Computed values

Q: What does SCAN+rVV10 give for CdInGa4 (I-4m2, No. 119)?
A: The D(E) averaged from about 0.4 eV below to about 0.4 eV above EF is 0.354 states/eV per atom.

Task: estimate the PBEsol on HSE06 bands+SOC result for ZrRuTe (F-43m) (+1.6% uniaxial strain along [111]).
Answer: directionally averaged electron mobility at 300 K 170.0 cm²/(V s), electron mobility along the stress direction at 300 K 203.4 cm²/(V s), average electron mobility perpendicular to the stress at 300 K 153.4 cm²/(V s), directionally averaged hole mobility at 300 K 134.8 cm²/(V s), μp (∥ stress, 300 K) 77.10 cm²/(V s) and average hole mobility perpendicular to the stress at 300 K 163.6 cm²/(V s)

Q: What does DFT (PBEsol) give for ScAlN2 (P-4m2) (+1% biaxial strain in the (001) plane) (remark: without LO-TO splitting)?
A: The highest optical phonon frequency at Γ is 640 cm-1.

Measurements on BiSbSe2Te (tetradymite solid solution, R-3m) find a band gap of 0.3 eV (77 K, scanning tunneling spectroscopy).
Q: What does HSE06+D3(BJ) give for BiSbSe2Te (P2_1/m, No. 11)?
A: The calculated smallest direct gap is 0.754 eV, the orientationally averaged effective hole mass (harmonic average) is 0.157 m_0, the Voigt–Reuss–Hill shear modulus is 26.52 GPa, the VRH Young's modulus is 65.48 GPa and the ν_VRH is 0.234.

Task: estimate the hybrid DFT (HSE06) result for BaLuCuSe3 (Cmcm).
Answer: mean atomic volume 25.4 Å³/atom

Task: estimate the HSE06+D3(BJ) result for BSe (R-3m, No. 166).
Answer: calculated smallest direct gap 4.001 eV

Measurements on Li (Im-3m) find a volume of 21.05 Å³/atom (20 K, diffraction).
Q: What does rev-vdW-DF2 give for body-centered cubic Li?
A: The mean atomic volume is 20.4 Å³/atom.

Task: estimate the DFT (LDA) result for Ag2SiTe3 (Cmc2_1, No. 36).
Answer: E_f 0.00 eV atom⁻¹

Task: estimate the DFT (r2SCAN) result for inverse Heusler Ti2CoGe.
Answer: E_f -0.31 eV atom⁻¹

Task: estimate the DFT (PBEsol) result for Be2Ge2P3As (C2) (remark: doubtful).
Answer: direction-averaged optical dielectric constant 11.35 and static refractive index n(0) averaged over directions 3.368

Q: What does rev-vdW-DF2 give for Sr2MgS3 (P-3m1, No. 164)?
A: The orientationally averaged effective hole mass (harmonic average) is 0.507 m_0, the Voigt–Reuss–Hill shear modulus is 33.34 GPa, the VRH Young's modulus is 84.03 GPa, the stiffness matrix element C11 is 95.04 GPa and the stiffness matrix element C12 is 39.69 GPa.

Q: What does DFT (PBEsol) give for VNbWC3 (I4mm) (+1.5% uniaxial strain along [100])?
A: The lowest zone-centre optic mode frequency (negative when imaginary) is 135.1 cm-1.

Experiment gives PdZr2 (I4/mmm) a volume of 19.87 Å³/atom (diffraction).
Task: estimate the r2SCAN+SOC result for PdZr2 (I4/mcm, No. 140).
Answer: mean atomic volume 20.1 Å³/atom

Q: What does DFT (r2SCAN) give for CaZnSn (P6_3mc, No. 186) (at 1.5 GPa)?
A: The D(E) averaged from about 0.2 eV below to about 0.2 eV above EF is 0.085 states/eV per atom.

Task: estimate the DFT (r2SCAN) result for Sc8S5O7 (C2, No. 5).
Answer: calculated smallest direct gap 2.020 eV

Q: What does DFT (PBEsol) give for Ba3Sc2Cu2O5S2 (I4/mmm, No. 139)?
A: The E_f is -2.48 eV atom⁻¹.

Task: estimate the PET-OMAD-S (machine-learned potential) result for LaRu2Ga2C (P4/mmm, No. 123).
Answer: lowest zone-centre optic mode frequency (negative when imaginary) -51.51 cm-1

Q: What does PET-OMat-S (machine-learned potential) give for LaAg4Ga2 (I4/mmm, No. 139)?
A: The stiffness matrix element C44 is 8.37 GPa, the ν_VRH is 0.406, the longitudinal sound velocity vl (polycrystalline) is 3.123 km s⁻¹, the polycrystalline transverse sound velocity is 1.240 km s⁻¹ and the Debye temperature ΘD from the average sound velocity is 153.9 K.

Task: estimate the hybrid DFT (HSE06) result for BaSr2Tl3S3Cl3 (Cm) (remark: doubtful: it includes the strain energy of another functional's geometry).
Answer: SrTlSCl–BaTlSCl mixing energy (R3m endmembers as reference) 0.217 meV per atom

Q: What does MS-B86bl give for TlSeS (P2_1/c, No. 14)?
A: The average electron effective mass is 0.72 m_0.

Q: What does DFT (PBEsol) give for Ga4BSb5 (R3m) (on the lattice of Al4BSb5) (remark: without LO-TO splitting)?
A: The highest optical phonon frequency at Γ is 522 cm-1.

Q: What does HISS+SOC give for LaRhIn5 (P4/mmm)?
A: The mean atomic volume is 23.8 Å³/atom.

Task: estimate the DFT (PBEsol) result for Na2YBiTe4 (P2/m, No. 10) (+2% biaxial strain in the (100) plane) (remark: without LO-TO splitting).
Answer: highest optical phonon frequency at Γ 167 cm-1

Q: What does DFT (PBEsol) give for In2GaSb3 (P3m1, No. 156)?
A: The stiffness matrix element C44 is 19.92 GPa, the ν_VRH is 0.291, the empirically predicted hardness HV is 3.275 GPa, the longitudinal sound velocity vl (polycrystalline) is 3.611 km s⁻¹, the polycrystalline transverse sound velocity is 1.962 km s⁻¹ and the Debye temperature ΘD from the average sound velocity is 203.9 K.